Crystal; Space group; Case; Theory; Remark; Result; experimental value
monoclinic intermetallic Co2TiAl4; Cm; -; r2SCAN; -; atomic volume 13.3 Å³ per atom; -
Cd3SSe2; P-3m1; -; LDA; doubtful; density of states within about 0.2 eV of the Fermi energy 0.293 states/eV per atom; -
rhombohedral ordered Mg0.25Cd0.75S; R3m; -; PBE; -; m_e* 0.17 m0; -
hexagonal VSSe; P-6m2; -; PBE; -; "density of states within about 0.2 eV of the Fermi energy 0.549 states/eV per atom; DOS spin polarization near E_F -24.38 %; largest on-site spin moment 0.629 μ_B"; -
MoTe2; -; sheet; PBE; -; "lattice constant a 3.470 Å; unit cell dimension b 6.364 Å; average nearest-neighbor distance 2.747 Å; vertical distance between the top and bottom atoms 4.139 Å; min. Mo–1NN distance 2.706 Å; d_max from Mo to its first coordination shell 2.887 Å"; -
Na6SbBi; P-6m2; -; PBE; doubtful; "elastic modulus C44 7.56 GPa; Poisson's ratio (Hill) 0.245; v_L (polycrystal) 3.155 km s⁻¹; polycrystalline transverse sound velocity 1.834 km s⁻¹; Θ_D (elastic) 193.3 K"; -
MnP-type PdGe; Pnma; -; PBEsol; -; "theoretical density 9.403 g/cm³; average nearest-neighbor distance 2.484 Å; lattice constant a 5.709 Å; unit cell dimension b 3.574 Å; cell length c 6.198 Å; mean distance between the palladium site and the 10 closest atoms 2.719 Å"; a = 5.782, b = 3.481, c = 6.259 Å (on the paper's own axes)
orthorhombic ordered W0.5Mo0.5C; Pmm2; +3.38% shear strain between [100] and [010]; r2SCAN; -; "density of states within about 0.2 eV of the Fermi energy 0.175 states/eV per atom; mean carrier speed at the Fermi energy 5.061 10⁵ m/s; E(ε) − E(0) 10.76 meV/atom; τ 9.758 GPa"; -